Calculated properties

Crystal, Space group, Case, Method, Remark, Result, experiment
Nb7ZrN8, No. 10, -, DFT (PBEsol), -, average volume per atom 10.7 Å³ per atom, -
Si5Ge7, No. 8, -, DFT-LDA, -, average volume per atom 20.8 Å³ per atom, -
Pt3TiSi4, No. 6, "(001)-plane biaxial strain: +3%, cell clamped out of plane", DFT (PBE), -, mean nearest-neighbour distance 2.490 Å; shortest Pt–neighbor distance in the first coordination shell 2.445 Å; longest Pt–X distance (X = first-shell neighbor) 3.145 Å, -
CsSrFe4As4, C2/m, -, DFT (PBEsol), -, computed energy band gap 0.00 eV, "CsSrFe4As4 (1144, P4/mmm): band gap 0 eV (a metal, no gap)"
PdCs2I6, No. 139, +1% isotropic strain within the (001) plane, DFT (PBEsol), -, energy relative to the unstrained structure 0.760 meV per atom; mean in-plane stress (negative in compression) 0.318 GPa, -
indium(III) nitride, -, -, DFT (PBEsol), without LO-TO splitting, maximum zone-center phonon frequency (no LO-TO splitting) 561 cm-1, "InN (F-43m): highest zone-centre phonon 457 cm⁻¹ (film, Raman scattering)"
Ni3Fe2Li5O10, No. 2, -, r2SCAN meta-GGA, -, maximum spin magnetic moment on a single atom 3.400 μ_B, -
SnTiS2Se2, No. 156, -, rev-vdW-DF2, -, average volume per atom 22.6 Å³ per atom, -
Li2ClI, P4mm, -, MACE-MPA-0+D3(BJ) (machine-learned potential), -, E_form -1.70 eV/atom, -
VNb2TaO10, No. 6, -, GLLB-SC, doubtful, conduction-band effective mass 3.02 m₀, -
AlGa3PAs3, No. 38, [010] axis strained uniaxially by -1.6%, DFT-LDA, -, average volume per atom 21.4 Å³ per atom, -
Ta2NbHf2C5, No. 44, -, DFT-LDA, -, density of states N(E) averaged over approximately EF ± 0.2 eV 0.313 states/eV per atom, -